Rh₄NbHf₅(110) surface (space group P4/mmm), 7.0 Å film
functional: r2SCAN meta-GGA
E_vac − E_F: 4.14 eV

RuBa₂N₂ (space group I4/mmm), neutral missing Ru atom, 25-atom cell
functional: PBEsol+DMFT
maximum dynamically screened moment of a d shell in the paramagnetic state: 0.230 μ_B
maximum instantaneous local moment of a d shell: 1.455 μ_B

stishovite (silica), Si-site vanadium, 1 in 16
functional: DFT (PBEsol)
remark: doubtful
calculated width of the largest electronic gap close to E_F: 1.588 eV
experiment: undoped SiO2 (P42/mnm): optical gap 8.75 eV (single crystal, 290 K, optical absorption threshold)

TiLaPO (space group P4/nmm)
functional: HSE06 hybrid DFT
density of states within about 0.4 eV of the Fermi energy: 0.333 states/eV per atom

Pt₃Ru(110) surface (space group P4/mmm), 3.9 Å film
functional: r2SCAN meta-GGA
mean NN distance: 2.583 Å
distance between the top and bottom atomic planes of the slab: 1.924 Å
minimum nearest-neighbour distance: 2.427 Å

Al₅Co₆Ge (space group Cmmm)
functional: PET-OMat-S (machine-learned potential)
remark: without LO-TO splitting
highest phonon wavenumber at q = 0 (without LO–TO splitting): 375 1/cm

Ir3Co (space group I4/mmm), (100) surface, 7.5 Å film
functional: PET-OMat-S (machine-learned potential)
surface formation energy: 2.77 J/m^2

TiZr₂S₆, neutral missing S atom (next to 1 Ti and 2 Zr) in a sheet, 27-atom cell
functional: HISS
remark: doubtful
calculated width of the largest electronic gap close to E_F: 1.235 eV
calculated energy of the lowest unoccupied state relative to the highest occupied state: 1.235 eV